Computed values

Calculations on Sr2CoWO6 (I4/m) with DFT-HSE06 (remark: not the ground state) yield a calculated band gap of 2.5 eV. With HISS, we obtain for an ultrathin sheet of YInI₆ (C2) (2-layer stack) a calculated band gap of 3.1 eV. With r2SCAN+D3(BJ), we obtain for a sheet of InGa3Se3S (Pm) (1 layer) a calculated band gap of 2.3 eV. Calculations on a sheet of HfSn2PtSe8 (Cm) (2 layers) with HSE06+D3 yield a calculated band gap of 1.4 eV. Calculations on the aluminum monoxycarbide(110) surface (I4̄2d) (7.8 Å thin film) with DFT-HSE06 yield a calculated band gap of 2.0 eV. Calculations on hafnium monosulfide (I4₁md) with HLE16 (remark: doubtful: the gap is so narrow that the bands may be crossed or inverted) yield a calculated band gap of 0.1 eV. With DFT-r2SCAN, we obtain for a (100) surface slab of Sc₂Zn₂Sn (film thickness ~10 Å, plane indexed on the ordered lattice) a calculated band gap of 0.0 eV. With evGW0@r2SCAN, we obtain for ZrSeS (Imma) a calculated band gap of 0.9 eV. In the lab, ZrSeS (P-3m1) shows a band gap of 1.46 eV (single crystal, n-type, approximate). With HSE12, we obtain for the SrIrBN(100) surface (P4/nmm) (9.4 Å thin film) a calculated band gap of 0.0 eV. Calculations on the Ta₂Co₆B(111) surface (Fm3̄m) (8.5 Å thin film) with DFT-r2SCAN yield a calculated band gap of 0.0 eV. With MS-PBEl, we obtain for the (100) surface of MgAg8In2 (C2/m) (13.9 Å film) a calculated band gap of 0.0 eV. With HSE12s, we obtain for the PbSb2O6-type manganese antimonate(112̄0) surface (7.8 Å thin film) a calculated band gap of 2.0 eV. In the lab, MnSb2O6 (P321) shows a band gap of 1.78 eV (nanostructure, photoacoustic spectroscopy).